Computed values

Calculations on TaSe2 [P63/mmc] with PBE+D3(BJ) yield a single-crystal elastic constant C33 of 61.30 GPa, a single-crystal elastic constant C44 of 9.19 GPa and a Poisson's ratio νH in the Hill approximation of 0.279.

Calculations on antimony trisulfide [P3̄m1, no. 164] with PBE+D3(BJ) yield a single-crystal elastic constant C33 of 42.52 GPa, a single-crystal elastic constant C44 of 11.47 GPa and a Poisson's ratio νH in the Hill approximation of 0.284.

With vdW-DF-cx, we obtain for defect chalcopyrite cadmium indium telluride a single-crystal elastic constant C33 of 34.56 GPa, a single-crystal elastic constant C44 of 17.69 GPa, a Poisson's ratio νH in the Hill approximation of 0.293, an aggregate compressional wave velocity VP of 2.752 km/s, a polycrystalline shear wave velocity of 1.489 km/s and a Debye temperature from elastic wave velocities of 151.8 K.

Calculations on tin nitride [P31c, no. 159] with GGA-PBEsol yield a single-crystal elastic constant C33 of 186.3 GPa and a single-crystal elastic constant C44 of 42.56 GPa.

With GGA-PBEsol, we obtain for B2NAs [P3m1] (on the lattice of B2NP) a single-crystal elastic constant C33 of 764.5 GPa and a single-crystal elastic constant C44 of 135.8 GPa.

With LAK, we obtain for BeTeO4 [I-4] a single-crystal elastic constant C33 of 49.04 GPa, a single-crystal elastic constant C44 of 19.06 GPa, a Poisson's ratio νH in the Hill approximation of 0.205, an aggregate compressional wave velocity VP of 3.643 km/s, a polycrystalline shear wave velocity of 2.220 km/s and a Debye temperature from elastic wave velocities of 296.8 K.

Calculations on Rb₃K₃Ag₂O₂ (rubidium potassium silver oxide) [P4̄m2, no. 115] with GGA-PBE yield a single-crystal elastic constant C33 of 31.84 GPa and a single-crystal elastic constant C44 of 8.18 GPa.

With GGA-PBEsol, we obtain for LiAsSe₂ [R3̄m, no. 166] a single-crystal elastic constant C33 of 69.83 GPa, a single-crystal elastic constant C44 of 27.54 GPa, a Poisson's ratio νH in the Hill approximation of 0.227, an aggregate compressional wave velocity VP of 4.273 km/s, a polycrystalline shear wave velocity of 2.539 km/s and a Debye temperature from elastic wave velocities of 308.9 K.

With GGA-PBE, we obtain for In₂GaAlO₆ (indium gallium aluminum oxide) [P6̄m2, no. 187] a single-crystal elastic constant C33 of 274.4 GPa, a single-crystal elastic constant C44 of 97.09 GPa, a Poisson's ratio νH in the Hill approximation of 0.303, an aggregate compressional wave velocity VP of 6.833 km/s, a polycrystalline shear wave velocity of 3.634 km/s and a Debye temperature from elastic wave velocities of 533.5 K.

With rVV10, we obtain for CrNbS₄ (chromium niobium sulfide) [P6̄m2, no. 187] (remark: doubtful) a single-crystal elastic constant C33 of 57.74 GPa, a single-crystal elastic constant C44 of 7.94 GPa and a Poisson's ratio νH in the Hill approximation of 0.290.

With GGA-PBEsol, we obtain for Ga₂AlP₃ (gallium aluminum phosphide) [I4̄m2, no. 119] a single-crystal elastic constant C33 of 132.2 GPa and a single-crystal elastic constant C44 of 64.47 GPa.

Calculations on NiAs-type MoN [P63/mmc] with GGA-PBE yield a single-crystal elastic constant C33 of 570.2 GPa, a single-crystal elastic constant C44 of 77.25 GPa, a Poisson's ratio νH in the Hill approximation of 0.344, an aggregate compressional wave velocity VP of 7.426 km/s, a polycrystalline shear wave velocity of 3.624 km/s and a Debye temperature from elastic wave velocities of 559.9 K.

Calculations on Lu₂GaAlO₆ (lutetium gallium aluminum oxide) [R3, no. 146] with GGA-PBE yield a single-crystal elastic constant C33 of 170.6 GPa and a single-crystal elastic constant C44 of 72.64 GPa.

Calculations on Cu₂InAlO₄ (copper indium aluminum oxide) [P3̄m1, no. 164] with PBE+U+D3(BJ) yield a single-crystal elastic constant C33 of 410.1 GPa, a single-crystal elastic constant C44 of 15.95 GPa, a Poisson's ratio νH in the Hill approximation of 0.364, an aggregate compressional wave velocity VP of 5.800 km/s, a polycrystalline shear wave velocity of 2.684 km/s and a Debye temperature from elastic wave velocities of 393.1 K.

Calculations on NbMo₃N₄ (niobium molybdenum nitride) [P6̄m2, no. 187] with GGA-PBEsol yield a single-crystal elastic constant C33 of 782.3 GPa, a single-crystal elastic constant C44 of 251.8 GPa, a Poisson's ratio νH in the Hill approximation of 0.237, an aggregate compressional wave velocity VP of 8.687 km/s, a polycrystalline shear wave velocity of 5.101 km/s and a Debye temperature from elastic wave velocities of 780.9 K.

Calculations on Ge3Si [P-4m2] with r²SCAN yield a single-crystal elastic constant C33 of 133.1 GPa, a single-crystal elastic constant C44 of 71.11 GPa, a Poisson's ratio νH in the Hill approximation of 0.190, a hardness (Vickers, empirical estimate) of 8.928 GPa, an aggregate compressional wave velocity VP of 5.779 km/s and a polycrystalline shear wave velocity of 3.574 km/s.

Calculations on hcp Hf [P63/mmc] with GGA-PBE yield a single-crystal elastic constant C33 of 195.8 GPa, a single-crystal elastic constant C44 of 54.69 GPa, an isotropically averaged Drude plasma energy of 4.135 eV, a basal-plane Drude plasma energy ħω_p of 4.074 eV, a c-axis Drude plasma frequency of 4.255 eV and a direction-averaged ρλ of 13.86 10⁻¹⁶ Ω m². As measured, it has a C33 of 196.9 GPa (hcp, single crystal, 298 K, contains 4.1 mass% Zr) and a C44 of 55.7 GPa (hcp, 298 K).

With LDA, we obtain for Zn₂NCl [P3m1, no. 156] a single-crystal elastic constant C33 of 86.08 GPa, a single-crystal elastic constant C44 of 7.86 GPa and a Poisson's ratio νH in the Hill approximation of 0.354.

Calculations on Ta₅W₂C₇ (tantalum tungsten carbide) [R3̄m, no. 166] with GGA-PBE yield a single-crystal elastic constant C33 of 558.6 GPa, a single-crystal elastic constant C44 of 216.2 GPa, a Poisson's ratio νH in the Hill approximation of 0.255, an aggregate compressional wave velocity VP of 6.378 km/s, a polycrystalline shear wave velocity of 3.659 km/s and a Debye temperature from elastic wave velocities of 544.1 K.

Calculations on CdHgTe₂ (cadmium mercury telluride) [P4̄m2, no. 115] with r2SCAN+D3(BJ) yield a single-crystal elastic constant C33 of 52.84 GPa, a single-crystal elastic constant C44 of 19.89 GPa, a Poisson's ratio νH in the Hill approximation of 0.355, an aggregate compressional wave velocity VP of 3.008 km/s, a polycrystalline shear wave velocity of 1.427 km/s and a Debye temperature from elastic wave velocities of 146.3 K.

With PBE+D3(BJ), we obtain for Zn2SSe [R3m] a single-crystal elastic constant C33 of 126.0 GPa and a single-crystal elastic constant C44 of 25.72 GPa.

Calculations on CsPbClBr₂ [P4/mmm, no. 123] with GGA-PBE yield a single-crystal elastic constant C33 of 47.31 GPa and a single-crystal elastic constant C44 of 4.88 GPa.

With LDA, we obtain for Mg₂PBr [R3m, no. 160] (fixed Mg₂AsBr cell) a single-crystal elastic constant C33 of 32.69 GPa, a single-crystal elastic constant C44 of 8.46 GPa, a Poisson's ratio νH in the Hill approximation of 0.311, an aggregate compressional wave velocity VP of 4.182 km/s, a polycrystalline shear wave velocity of 2.189 km/s and a Debye temperature from elastic wave velocities of 240.9 K.

Calculations on tantalum nitride [P6₃/mmc, no. 194] with GGA-PBEsol yield a single-crystal elastic constant C33 of 847.0 GPa, a single-crystal elastic constant C44 of 293.2 GPa, a Poisson's ratio νH in the Hill approximation of 0.248, an aggregate compressional wave velocity VP of 6.486 km/s, a polycrystalline shear wave velocity of 3.756 km/s and a Debye temperature from elastic wave velocities of 564.6 K.

With GGA-PBE, we obtain for trigonal tellurium [P3₂21, no. 154] a single-crystal elastic constant C33 of 65.12 GPa, a single-crystal elastic constant C44 of 31.03 GPa, a Poisson's ratio νH in the Hill approximation of 0.190, an aggregate compressional wave velocity VP of 2.580 km/s, a polycrystalline shear wave velocity of 1.596 km/s and a Debye temperature from elastic wave velocities of 160.7 K. In the lab, Te (P3221) shows a C33 of 72.2 GPa (trigonal, adiabatic), a C44 of 31.4 GPa (trigonal, single crystal), a Poisson's ratio of 0.33 (hexagonal), a longitudinal speed of sound of 2610 m/s (hexagonal, 293 K), a transverse speed of sound of 1.41 km/s (polycrystal, 98% dense, ultrasonic pulse-echo) and a Debye temperature of 152 K (calorimetric).

Calculations on magnesium germanium nitride [P3m1, no. 156] with LDA yield a single-crystal elastic constant C33 of 283.8 GPa, a single-crystal elastic constant C44 of 52.85 GPa, a Poisson's ratio νH in the Hill approximation of 0.281, an aggregate compressional wave velocity VP of 7.308 km/s, a polycrystalline shear wave velocity of 4.035 km/s and a Debye temperature from elastic wave velocities of 586.3 K.

Calculations on SnGeSi₆ [R3m, no. 160] with LDA yield a single-crystal elastic constant C33 of 174.3 GPa, a single-crystal elastic constant C44 of 51.94 GPa, a Poisson's ratio νH in the Hill approximation of 0.227, a hardness (Vickers, empirical estimate) of 8.580 GPa, an aggregate compressional wave velocity VP of 6.762 km/s and a polycrystalline shear wave velocity of 4.020 km/s.

Calculations on Cd₃SeTe₂ [I4̄m2, no. 119] with GGA-PBEsol yield a single-crystal elastic constant C33 of 54.43 GPa, a single-crystal elastic constant C44 of 20.30 GPa, a Poisson's ratio νH in the Hill approximation of 0.354, an aggregate compressional wave velocity VP of 3.328 km/s, a polycrystalline shear wave velocity of 1.581 km/s and a Debye temperature from elastic wave velocities of 166.5 K.

Calculations on Sc₃InAl₃N₇ (scandium indium aluminum nitride) [I4mm, no. 107] with GGA-PBEsol yield a single-crystal elastic constant C33 of 377.1 GPa, a single-crystal elastic constant C44 of 175.5 GPa, a Poisson's ratio νH in the Hill approximation of 0.210, an aggregate compressional wave velocity VP of 9.186 km/s, a polycrystalline shear wave velocity of 5.567 km/s and a Debye temperature from elastic wave velocities of 840.9 K.

Calculations on R8 Sn [R-3] with GGA-PBEsol yield a single-crystal elastic constant C33 of 52.69 GPa, a single-crystal elastic constant C44 of 20.18 GPa, a Poisson's ratio νH in the Hill approximation of 0.276, a hardness (Vickers, empirical estimate) of 2.869 GPa, an aggregate compressional wave velocity VP of 3.067 km/s and a polycrystalline shear wave velocity of 1.706 km/s. When Sn (I41/amd) is measured, the Knoop hardness is 7.2 kgf/mm² (polycrystal, 25 g load) and the transverse speed of sound is 1670 m/s (298 K, rolled). When Sn (beta (white tin), I41/amd) is measured, the Poisson's ratio is 0.33. When Sn (phase not stated) is measured, the longitudinal speed of sound is 3.32 km/s (bulk (plate) velocity).

Calculations on Zn₂SnGeO₆ [R3, no. 146] with GGA-PBEsol yield a single-crystal elastic constant C33 of 282.3 GPa, a single-crystal elastic constant C44 of 82.14 GPa and a direction-averaged hole mass mh (harmonic mean) of 2.331 m_e.

With GGA-PBEsol, we obtain for lead chloride [P4₂/mnm, no. 136] (fixed PbBr₂ cell) a single-crystal elastic constant C33 of 34.98 GPa, a single-crystal elastic constant C44 of 8.09 GPa, a Poisson's ratio νH in the Hill approximation of 0.244, an aggregate compressional wave velocity VP of 2.461 km/s, a polycrystalline shear wave velocity of 1.432 km/s and a Debye temperature from elastic wave velocities of 141.5 K. Experiment gives unstrained PbCl2 (orthorhombic, Pnma) a Poisson's ratio of 0.342 (single crystal, 298 K, isotropic Hill average from single-crystal elastic constants, Brillouin scattering), a longitudinal speed of sound of 2.698 km/s (single crystal, 298 K, isotropic Hill average from single-crystal elastic constants, Brillouin scattering), a transverse speed of sound of 1.323 km/s (single crystal, 298 K, isotropic Hill average from single-crystal elastic constants, Brillouin scattering) and a Debye temperature of 148.7 K (single crystal, 298 K, from elastic constants, isotropic Hill average from single-crystal elastic constants, Brillouin scattering).